Calculated properties

GGA-PBEsol run on MgCdSe2 [P4/mmm] finished: volume per atom = 21.4 Å^3/atom
LDA run on chalcopyrite As₂MgSi finished: volume per atom = 22.9 Å^3/atom
PET-OMat-S (machine-learned potential) run on rock-salt GaP finished: volume per atom = 17.2 Å^3/atom; vs lab value: GaP (F-43m): volume = 20.24 Å³/atom (diffraction)
GGA-PBEsol run on tetragonal GaRu₂SiY [I4mm] finished: volume per atom = 16.9 Å^3/atom
PET-OMAD-S (machine-learned potential) run on rhombohedral KLaTe₂ [R3̄m] finished: volume per atom = 37.7 Å^3/atom; vs lab value: volume = 38.36 Å³/atom (diffraction)
PET-OMat-S (machine-learned potential) run on tetragonal AsBaPt₂ [I4̄2d], -3% strain applied along the [110] axis finished: volume per atom = 28.4 Å^3/atom
GGA-PBEsol run on cubic Cl₃Mg₃P [Pm3̄m] finished: volume per atom = 20.0 Å^3/atom
r2SCAN+rVV10 run on tetragonal AgZn₂Zr₃ [P4/mmm], biaxially strained by +0.8% in the (001) plane finished: volume per atom = 18.8 Å^3/atom
PET-OMat-S (machine-learned potential) run on B4 MgSe, biaxially strained by +0.75% in the (112̄0) plane finished: volume per atom = 27.2 Å^3/atom
HSE run on orthorhombic GeNi [Pmmn] finished: volume per atom = 12.9 Å^3/atom; vs lab value: GeNi (Pnma): volume = 13.40 Å³/atom (diffraction)
r²SCAN run on monoclinic MgO₄W finished: volume per atom = 10.9 Å^3/atom; vs lab value: volume = 11.00 Å³/atom (diffraction)
r²SCAN run on rhombohedral PbSeSn₄Te₄ [R3m] finished: volume per atom = 32.2 Å^3/atom